Simulation summary

Formula, Symmetry, System, Method, Remark, Computed energy gap [eV], lab value
PbSiP2, P3m1, in the PbSiAs2 lattice, PBEsol, -, 0.00, -
bcc Ta, -, (111) plane strained biaxially by +1%, LDA, -, 0.00, "unstrained Ta (Im-3m): band gap = 0 eV (a metal, no gap)"
Fe3RhPt2, P3m1, in the Ru3RhPt2 lattice, HISS, doubtful: the cell isn't fully relaxed, 0.00, -
NbCr3C2N2, C2/m, -, r2SCAN, -, 0.00, -
TiTaCu5Pt, Pmm2, -3.6% biaxial strain in the (001) plane, HSE06, -, 0.00, -
Sn3Pb3STe5, Cm, -, HSE06, -, 0.61, -
Ca2InSbO6, R3, -, RS-DDH, -, 4.48, "Ca2InSbO6 (P21/c): band gap = 4.5 eV (powder, diffuse reflectance)"
Ca4ZnCu5Al2, Amm2, -, HSE06, -, 0.00, -
Pd2NiGe4, R-3m, -, r2SCAN, -, 0.00, -
Si3CS8, C2, -, HSE06, -, 3.37, -
K4NiPdS4, C2/m, -, HSE06, -, 2.33, -
La2TiN2Se2, I4/mmm, in the La2ZrN2Se2 lattice, HSE06, -, 0.96, -
SiO2, Cc, -, r2SCAN0, -, 8.50, "SiO2 (amorphous, fused silica): band gap = 9.0 eV (298 K)"
ordered SrIn1.5Ga0.5O4, R-3m, -, HSE06, -, 3.28, -
Ga5N2PSb2, R3m, in the Ga5N2PAs2 lattice, HSE06, -, 0.00, -
TiAl2, Pmmn, (001) plane strained biaxially by +0.75%, PBEsol, -, 0.00, -